tetragonal MoTi3N4 (I4/mmm) / r2SCAN meta-GGA / K_0: 311 GPa
cubic Bi3Li3Te2O12 (Ia-3d) / DFT (PBEsol) / shear modulus μ: 51 GPa / modulus of elasticity: 134 GPa
cubic IrCo3Fe4 (Im-3m) / r2SCAN meta-GGA / shear modulus μ: 104 GPa / modulus of elasticity: 267 GPa
Ba2Bi3TaO12 (P-31m) / r²SCAN+rVV10 / E_form: -1.96 eV/atom
Li3Ga4SbTe6 (R3) / HSE06 hybrid DFT / calculated electronic band gap: 2.05 eV
hexagonal WS2(0001) surface (P-6m2), against: water / HSE06, as a correction to r²SCAN+rVV10 / HSE06-calculated ionization energy (IE): 5.57 eV / HSE06 electron affinity: 3.80 eV [measured: WS2 (R3m): ionisation energy = 5.74 eV (film, 1 layer), electron affinity = 3.62 eV (film, 1 layer, inverse photoemission with UPS)]
cubic ZnIrOsV (F-43m), temperature: 1600 / PET-MAD, by classical dynamics / mean CLTE, 300 K to 1600 K (MD, universal potential): 9.0 10⁻⁶/K
rhombohedral ThBaS2(10-17) surface (R-3m) / r2SCAN meta-GGA / vacuum work function: 2.47 eV
MgHfO3 (R3c) / HSE06 hybrid DFT / calculated electronic band gap: 6.93 eV
orthorhombic Zn2NiCa (Cmcm) / r2SCAN meta-GGA / magnetization M: 0.00 μB per atom
rhombohedral Hf3ScCsN5 (R3m) / r2SCAN meta-GGA / shear modulus μ: 101 GPa / modulus of elasticity: 250 GPa
garnet-type Y3Li3Te2O12 / r2SCAN meta-GGA / magnetization M: 0.00 μB per atom
CuGa7Ti8O28 (P1) / HSE06 hybrid DFT / magnetization M: 0.05 μB per atom
monoclinic TaIrSr2O6(010) surface (P21/c) / r2SCAN meta-GGA / surface energy σ: 1.75 J m⁻²
rhombohedral MgHfB2O6 (R-3) / r²SCAN+rVV10 / calculated electronic band gap: 5.49 eV
tetragonal TaInZn2N4(112) surface (I-42m) / r²SCAN+rVV10 (remark: may be polar) / surface energy σ: 2.14 J m⁻²